Formula	Space group	Method	Minimum direct band gap (evGW0) [eV]	observed
PbO₂	No. 87	evGW0 from r2SCAN	1.78	-
LiMg₂Al₂PTe₄	No. 5	evGW0 from r2SCAN	3.91	-
Li₂SrCdAs₂	No. 156	evGW0 from r2SCAN	1.23	-
Tl4SiCS6	P-1	evGW0 from r2SCAN	2.96	-
ordered InSb₀.₂₅P₀.₇₅	No. 121	evGW0 from r2SCAN	0.99	-
Na₂Se	No. 194	evGW0 from r2SCAN	4.06	-
NaNbO₃	No. 19	evGW0 from r2SCAN	4.30	NaNbO3 (Pbcm): smallest direct gap = 4.45 eV (295 K, spectroscopic ellipsometry)
Y2O2Se	P-3m1	evGW0 from r2SCAN	4.13	-
Ag₂Hg₂SiSe₃S₂	No. 5	evGW0 from r2SCAN	1.39	-
LaZn3AlTi3O12	R-3	evGW0 from r2SCAN	4.69	-
Hg6GeS8	P-42m	evGW0 from r2SCAN	1.22	-
Al₂Si₂B₂O₅N₂(PO₄)(OH)	No. 1	evGW0 from r2SCAN	7.22	-
InGaS3	P61	evGW0 from r2SCAN	3.69	band gap = 2.73 eV (imaging spectroscopic ellipsometry)
monoclinic LaTaO₄	-	evGW0 from r2SCAN	5.98	-
ordered InAs₀.₆P₀.₄	No. 5	evGW0 from r2SCAN	0.73	InAs0.6P0.4 (alloy, F-43m): band gap = 0.79 eV (film, 77 K, photoluminescence)
SnAs₂O₇	No. 5	evGW0 from r2SCAN	5.81	-
CaIn₂O₄	No. 227	evGW0 from r2SCAN	4.25	CaIn2O4 (orthorhombic, Pnma): band gap = 3.88 eV (powder, diffuse reflectance)
Ba2GaTaO6	Fm-3m	evGW0 from r2SCAN	6.22	-